cubic ScZrCo2 in Fm-3m, cubic (double counting: fixed, kelvin: 600) was studied in PBEsol+DMFT at 600 K with a fixed double counting, where its relative DMFT spectral weight of the magnetic ions at the poorer gap edge (taken as 0 for no gap or a gap set by a wide band) equals 0.0 %.
orthorhombic K2MnSe2 in Ibam, orthorhombic was studied in DFT-r2SCAN, where its net spin moment equals 0.00 Bohr magnetons per atom.
hexagonal lanthanum platinum bismuthide (LaPtBi) in P-62m, hexagonal (non-spin-polarized) was studied in DFT-PBE, where its formation energy equals -0.91 eV/atom.
Na2S2O6 in Fdd2 was studied in DFT-r2SCAN, where its formation energy equals -1.63 eV/atom. In experiments on Na2S2O6 (phase not stated), the formation enthalpy is -398.81 kcal/mol.
Within HSEsol, tetragonal Ga2TeS2 in I41md, tetragonal is found to have a net spin moment of 0.00 Bohr magnetons per atom.
orthorhombic ZnMn2FeF8 in Immm, orthorhombic was studied in DFT-PBE, where its largest local moment equals 4.17 μB, its magnetisation μ0M equals 0.45 T and its FM stabilisation energy against the most favourable competing order equals -41 meV per magnetic atom.
Cu2ZnGeSe4 in I-4 was studied in r2SCAN, from the elastic constants, where its vL (polycrystal) equals 4.43 km s⁻¹, its polycrystalline shear wave velocity vs equals 2.35 km s⁻¹ and its Debye temperature θD calculated from elastic constants equals 277 K. Experimentally, Cu2ZnGeSe4 (I-42m) has a Debye temperature of 260 K (polycrystal, from elastic constants, from ultrasonic pulse-echo speeds of sound).
trigonal Mg2HfBr6 in P3m1, trigonal was studied in r2SCAN+rVV10, where its net spin moment equals 0.00 Bohr magnetons per atom.
Within DFT-r2SCAN, Li4Ni5O10 in C2/m is found to have a crystallographic density Dx of 4.81 g cm⁻³, a decomposition energy (negative if stable) of 23 meV/atom, a cohesive energy of the solid of 4.51 eV/atom and a DOS at EF of 0.33 per eV per atom.
Within DFT-r2SCAN, monoclinic Y5Re2O12 in C2/m, monoclinic is found to have a V/N of 13.1 A^3/atom.
Within DFT-r2SCAN, hexagonal BaPd3Ga2 in P6/mmm, hexagonal is found to have a formation energy of -0.77 eV/atom.
Sc2Ni2Be15 in R-3m was studied in DFT-r2SCAN, where its calculated band gap equals 0.00 eV.
Na4In3I13 in P-43m was studied in DFT-PBE, where its formation energy equals -0.79 eV/atom.
Na3AcO3 in Pm-3m was studied in DFT-r2SCAN, where its electronic contribution to the dielectric constant from r2SCAN equals 3.41.
Within DFT-r2SCAN, monoclinic La2MnRuO6 in P21/c, monoclinic is found to have a calculated band gap of 0.00 eV.
Within DFT-r2SCAN, orthorhombic LiCuMnS2 in Pccm, orthorhombic is found to have a V/N of 17.7 A^3/atom.